Compound  Symmetry  Case  Method  Remark  Volume [Å³/atom]  experiment
TiTa2W3  Cmm2  -  optPBE-vdW  -  17.0  -
Si2Ge3  Imma  -  PET-OMAD-S (machine-learned potential)  -  21.5  -
RuN2  Pnnm  -  hybrid DFT (HSE06)  -  8.8  -
B19 MoRh  Pmma  -  DFT (r2SCAN)  -  14.5  -
Ti2ZnSn  I4/mmm  -  DFT (r2SCAN)  -  17.0  -
MgPb4S5  R-3m  -  PBE0  -  24.7  -
zinc-blende SiGe  F-43m  -  vdW-DF3-opt2  -  21.5  -
ZrAs2O6F2  P-3m1  under 6 GPa  r²SCAN+D3(BJ)  -  12.0  -
fluorite-type PtSn2  -  under biaxial strain of -1% in the (111) plane  r²SCAN+SOC  -  22.5  unstrained PtSn2 (Fm-3m): volume = 22.19 Å³/atom (diffraction)
BeAu2  I4/mmm  -  hybrid DFT (HSE06)  -  14.3  -
strontium zinc oxide  R-3m  under biaxial strain of +2.4% in the (0001) plane  DFT (PBEsol)  -  19.1  unstrained SrZnO2 (Pnma): volume = 13.90 Å³/atom (diffraction)
In2PAs  R3m  -  GFN1-xTB (tight binding)  -  27.3  -
Pb4Ge2S3Se3  C2/m  -  DFT (PBEsol)  -  24.9  -
Pb2GeSSe2  I4mm  -  MACE-MPA-0 (machine-learned potential)  -  27.9  -
full-Heusler VRu2Si  -  under 2.5 GPa  hybrid DFT (HSE06)  not the ground state  12.6  -
GeSi3  P3m1  under biaxial strain of -1.2% in the (0001) plane  DFT (PBEsol)  -  20.2  -
SrPd2Au4  I4/mmm  -  PET-MAD-S 1.6 (machine-learned potential)  -  19.3  -
CoGaAl2  Cmcm  -  r²SCAN+rVV10  -  13.7  -
Cd2Hg2Se3Te  Pm  -  DFT-LDA  -  29.3  -
Zr7TiC2N2  Imm2  -  DFT (PBEsol)  -  15.7  -
zinc-blende boron antimonide  -  -  DFT (PBEsol)  -  17.9  -
Cs2SeF2Cl4  I4/mmm  +1.5% [110] uniaxial strain  r²SCAN+SOC  -  29.3  -
BaMnN3  Cmcm  -  r²SCAN+rVV10  -  14.5  -
Be2Pb2P3Sb  C2  -  hybrid DFT (HSE06)  -  22.5  -